First-principles data

Q: What does r2SCAN give for a nanosheet of In₂SeS (remark: doubtful)?
A: The electron affinity χ is 4.4 eV.

Q: What does r2SCAN give for L10 AgAu in P4/mmm?
A: The near-Fermi-level density of states (DOS, window half-width ≈ 0.2 eV) is 0.278 states/eV per atom and the average vF is 12.81 10⁵ m/s.

Q: What does PBEsol give for Ca₂TiSnO₆ in No. 25?
A: The CBM effective mass is 1.77 m_e.

Q: What does SevenNet-0 (machine-learned potential) give for hexagonal molybdenum monophosphide (-2.4% [0001] uniaxial strain)?
A: The cell volume per atom is 15 Å3/atom.
Experiment gives unstrained MoP (P-6m2) a volume of 14.35 Å³/atom (diffraction).

Q: What does r²SCAN+rVV10 give for cadmium(II) selenide (CdSe) in No. 225?
A: The longitudinal sound speed in the polycrystalline material is 4.141 km/s, the polycrystalline shear wave velocity is 2.211 km/s and the Debye temperature derived from elastic moduli is 259.5 K.
Experimentally, CdSe (P63mc) has a longitudinal speed of sound of 3.86 km/s (single crystal, 300 K, piezoelectrically active mode), a transverse speed of sound of 1.54 km/s (single crystal, 300 K, piezoelectrically active shear mode) and a Debye temperature of 181 K.

Q: What does PBE give for CrTi₆C₄Ge in No. 187?
A: The cell volume per atom is 12 Å3/atom.

Q: What does PBEsol give for MgZnSi₂O₆ in No. 15?
A: The theoretical direct band gap is 4.220 eV.

Q: What does LDA give for cupric selenide (CuSe) in No. 129 (+0.8% biaxial strain parallel to (001))?
A: The lowest zone-center optical phonon frequency (negative if imaginary) is 103.6 cm⁻¹.

Task: estimate the PBE result for half-Heusler ZrPtSn.
Answer: cell volume per atom 22 Å3/atom

Task: estimate the r2SCAN result for AgV₃Co₂O₈ in No. 2.
Answer: magnetic moment 0.1 μB per atom

Task: estimate the EAM (force field) result for Fe3Pt2Co3 in P-4m2 (-0.5% biaxial strain in the (001) plane).
Answer: cell volume per atom 12 Å3/atom

Task: estimate the PET-MAD-S 1.6 (machine-learned potential) result for AlY6Li in P-6m2.
Answer: cell volume per atom 28 Å3/atom

Q: What does SevenNet-0 (machine-learned potential) give for Pb₂ZrRuO₆ in No. 123 (remark: without LO-TO splitting)?
A: The top zone-centre optical mode is 636 cm⁻¹.

Q: What does MEAM (force field) give for Fe₇Co₆Ni in No. 10 (+0.5% biaxial strain parallel to (001))?
A: The strain energy is 0.378 meV per atom and the mean biaxial stress (tension positive) is 1.053 GPa.

Task: estimate the SevenNet-l3i5 (machine-learned potential) result for KMnS₂ in No. 15.
Answer: cell volume per atom 24 Å3/atom

Task: estimate the PBEsol result for BiNbO4 in Cmmm (remark: without LO-TO splitting).
Answer: top zone-centre optical mode 733 cm⁻¹
In experiments on BiNbO4 (Pnna), the highest zone-centre phonon is 894 cm⁻¹ (powder, Raman scattering at room temperature).

Task: estimate the HSE06@PBE result for LuHfNO₂ in No. 51.
Answer: theoretical direct band gap 2.337 eV

Q: What does MACE-MPA-0+D3(BJ) (machine-learned potential) give for HfZrS2Se2 in P-3m1 (+1% uniaxial strain along [1-100]) (remark: without LO-TO splitting)?
A: The top zone-centre optical mode is 311 cm⁻¹.

Q: What does PBE give for LiCl in P63mc?
A: The theoretical direct band gap is 5.949 eV.
When LiCl (Fm-3m) is measured, the band gap is 9.4 eV.

Task: estimate the PBE+D4 result for InAl3PAs3 in Pm.
Answer: CBM effective mass 0.29 m_e

Q: What does GFN1-xTB (tight binding) give for InGa₄AlP₆ in No. 8?
A: The cell volume per atom is 23 Å3/atom.

Task: estimate the rev-vdW-DF2 result for Cu₂AsCl in No. 99.
Answer: enthalpy of formation -0.1 eV/atom

Task: estimate the PBEsol result for Zr2FePt3 in R-3m.
Answer: calculated density 13.93 g/cm³, mean nearest-neighbour (NN) spacing 2.677 Å, a 5.272 Å, c-axis lattice parameter 12.24 Å and average nearest-neighbor distance at the 16-coordinate Zr site 3.071 Å

Task: estimate the LDA result for C54-titanium disilicide.
Answer: lowest zone-center optical phonon frequency (negative if imaginary) 186.7 cm⁻¹